First-principles data

## Li₂LuIn [Fm3̄m, #225]
PBE results
V/N: 19.4 Å³ per atom

## δ-AuSn [P6₃/mmc, #194]
PET-OMAD-S (machine-learned potential) results
V/N: 22.5 Å³ per atom
experimental value: volume = 22.35 Å³/atom (diffraction)

## Al2O3 [R-3], -3% biaxial strain in the (0001) plane
PBEsol results
V/N: 8.7 Å³ per atom
experimental value: unstrained Al2O3 (R-3c): volume = 8.47 Å³/atom (diffraction)

## CuGe₂Zn₃O₆ [P4mm, #99], under an applied pressure of 3 GPa
rev-vdW-DF2 results
V/N: 13.2 Å³ per atom

## YLuGa2O6 [I-42m]
PET-MAD-S 1.6 (machine-learned potential) results
V/N: 10.8 Å³ per atom

## TaMoSTe₃ [P3m1, #156], uniaxially strained by -2.4% along [11̄00]
optB88-vdW results
V/N: 25.3 Å³ per atom

## wurtzite GaAs [P63mc], +3.6% uniaxial strain along [11-20]
PBE results
V/N: 24.5 Å³ per atom
experimental value: unstrained GaAs (F-43m): volume = 22.59 Å³/atom (diffraction)

## Mg₄SeTe₃ [P3m1, #156]
PET-MAD-S 1.6 (machine-learned potential) results
V/N: 31.8 Å³ per atom

## In₆AlP₅As₂ [R3m, #160]
PET-OMat-S (machine-learned potential) results
V/N: 26.5 Å³ per atom

## GeSnS₃Se [P3m1, #156]
LDA results
V/N: 20.9 Å³ per atom

## LaCoSb [P6₃/mmc, #194]
PBE results
V/N: 23.9 Å³ per atom

## FeNi₅ [P3̄m1, #164], uniaxially strained by +2.4% along [0001]
EAM (force field) results
V/N: 11.2 Å³ per atom

## Ga₂NP [P3m1, #156], (0001) plane strained biaxially by -1.5%
PBE results
V/N: 15.7 Å³ per atom

## Ba3BPO3 [P63/mmc], -1% biaxial strain in the (0001) plane
PBE results
V/N: 23.2 Å³ per atom
experimental value: unstrained Ba3BPO3 (P63/mmc): volume = 22.13 Å³/atom (diffraction)

## trigonal Te, (0001) plane strained biaxially by -0.75%
PET-OMat-S+D3(BJ) (machine-learned potential) results
V/N: 32.6 Å³ per atom
experimental value: unstrained Te (P3121): volume = 34.00 Å³/atom (diffraction)

## WMoP2Br2 [P-6m2]
rev-vdW-DF2 results
V/N: 18.7 Å³ per atom

## Cd₂Zn₃O₅ [R3m, #160]
MACE-MPA-0 (machine-learned potential) results
V/N: 14.1 Å³ per atom

## MgZnS₂ [P3m1, #156]
PET-MAD-S 1.6 (machine-learned potential) results
V/N: 21.2 Å³ per atom

## SnZnSi₂O₆ [C2/c, #15], (100) plane strained biaxially by +0.75%
CHGNet 0.3.0 (machine-learned potential) results
V/N: 14.3 Å³ per atom

## TiGa₃O₆ [R3, #146]
MACE-MPA-0 (machine-learned potential) results
V/N: 10.3 Å³ per atom

## rock-salt YSb [Fm-3m]
LDA results
V/N: 27.8 Å³ per atom
experimental value: volume = 29.28 Å³/atom (diffraction)

## MgCdZrGeO6 [R3]
PBEsol results
V/N: 11.2 Å³ per atom

## half-Heusler LuPdBi
r2SCAN results
V/N: 24.1 Å³ per atom

## Pt3Pd4NiSi8 [Pm], at 9 GPa
LDA results
V/N: 13.6 Å³ per atom